Simulation summary

Ge1 Rh1 Zr4 in #97 by DFT (r2SCAN) => volume 19.8 Å³ per atom
Au3 Sn3 Sr1 in #59 by DFT (r2SCAN) => volume 24.1 Å³ per atom
Cs4 Se9 Sn3 Yb1 in #146 by r2SCAN+rVV10 => volume 33.5 Å³ per atom
Sr3Bi2O in Cmcm by r2SCAN+rVV10 => volume 30.5 Å³ per atom
Br8 Cs1 Mo1 Tl2 in #10 by r2SCAN+U+rVV10 => volume 33.4 Å³ per atom
As4 Co1 F18 in #14 by r2SCAN+U+rVV10 => volume 13.4 Å³ per atom
potassium tetrafluorocuprate(II) in #139 by DFT (r2SCAN) => volume 15.2 Å³ per atom [expt.: volume = 15.64 Å³/atom (diffraction)]
Br8 Ga2 Pt1 in #12 by r2SCAN+rVV10 => volume 31.2 Å³ per atom